Simulation summary

Crystal; Symmetry; Case; Theory; Remark; Result; experiment
Au2InSn; -; (11-20) film, about 8 Å thick (on the ordered crystal's own axes); LDA; -; work function 4.52 eV; -
Ti2NbGe2; P4/mbm; -; PBEsol; -; energy of formation -0.70 eV per atom; -
YAgS2; C2/m; neutral S vacancy (site 2 of 2), 32-atom cell; HSE06; -; "computed widest gap near the Fermi level 2.268 eV; computed gap between filled and empty levels 2.268 eV"; -
intermetallic Sr3Zn2Sn2; Immm; (0 1 0)-oriented surface, 12.0 Å slab; HSE06; doubtful; density of states within about 0.2 eV of the Fermi level 0.529 states/eV per atom; -
H2CuSe2O6; P21/c; Al substituting for Cu, 1 in 4; PBE0; not the ground state; "computed gap between filled and empty levels 0.000 eV; net spin moment of the cell 2 μB; largest spin moment on one atom 0.631 μB"; -
CdSnO3 (cadmium tin oxide); P2_1/m; (0 1 0)-oriented surface, 9.8 Å slab; HSE06; -; computed smallest direct gap 2.419 eV; bulk CdSnO3 (Pnma): optical gap = 3.0 eV (at an unstated temperature)
Ag2HPO4; P3_112; Hg_Ag center (5-fold site), on 1 of 6 sublattice sites; r2SCAN; -; substitution energy 0.61 eV; -
intermetallic FeCo2Pt; -; (100) surface slab, film thickness ~7 Å; v2-sregTM; -; work function 4.74 eV; -
MnRh5Se8; I-4m2; -; PBEsol; -; "lattice constant a 7.243 Å; lattice constant c 10.24 Å"; -
KBr3 (potassium bromide); P-1; (0 0 1)-oriented surface, 21.0 Å slab; PBEsol; -; surface energy 0.09 J/m²; -
Mg3S2Se; Immm; (0 1 0)-oriented surface, 13.2 Å slab; LDA; -; ionization potential 5.24 eV; -
FeVO4 (iron vanadium oxide); Imma; v_V (q = 0) center, 24-atom simulation cell; r2SCAN; doubtful; computed widest gap near the Fermi level 0.463 eV; undoped FeVO4 (P-1): optical gap = 2.1 eV
LaSeCl; Pnma; (1 0 0)-oriented surface, 15.0 Å slab; HISS; -; ionization potential 6.62 eV; -
LaPtAs; -; (110) film, about 7 Å thick (on the ordered crystal's own axes), with Y for the outermost La; r2SCAN; -; ionization potential 3.99 eV; -
Cu2SiTe3; Imm2; -; PBEsol; -; density of states within about 0.2 eV of the Fermi level 0.131 states/eV per atom; -
TiTe2; P63mc; sheet, 2 layers; HSE12s+SOC; doubtful: the result may have an error that comes from the set-up or the analysis; work function 4.75 eV; TiTe2 (1T-CdI2 type, P-3m1): work function = 5.5 eV ((001) face, very-low-energy electron diffraction)
intermetallic RhPtGa4; P4/mmm; V_Rh (q = 0) center, relative to the pure elements, supercell of 48 atoms; MACE-MPA-0 (machine-learned potential); -; defect formation energy 1.57 eV; -
YNbSe4; I41/a; -; PET-OMAD-S (machine-learned potential); doubtful: the cell is unstable against strain in DFT; "elastic constant C11 88.77 GPa; elastic constant C12 59.18 GPa; elastic constant C13 42.85 GPa; elastic constant C33 74.61 GPa; elastic constant C44 2.77 GPa"; -
intermetallic Mg5Pd6Sn; P2/m; (0 0 1)-oriented surface, 6.6 Å slab; r2SCAN+rVV10; -; density of states within about 0.2 eV of the Fermi level 0.434 states/eV per atom; -
intermetallic Co3Ga4; R-3m; (0001)-oriented surface, 12.8 Å slab; r2SCAN; -; density of states within about 0.2 eV of the Fermi level 0.648 states/eV per atom; -
HfSnPtS6 (hafnium tin platinum sulfide); P3m1; V_S (q = 0) center (site 1 of 6), relative to the pure elements, supercell of 36 atoms; rVV10; -; defect formation energy 2.17 eV; -
AgGa2Al3; C2/m; (010) surface, 13.0 Å film; HSE06; -; work function 4.10 eV; -
intermetallic MnFe2Ni3; P4/nmm; -; HISS; -; net moment 1.93 μB per atom; -
AgCdGaTe3 (silver cadmium gallium telluride); Cm; (0 1 0)-oriented surface, 8.9 Å slab; PBEsol; -; ionization potential 5.09 eV; -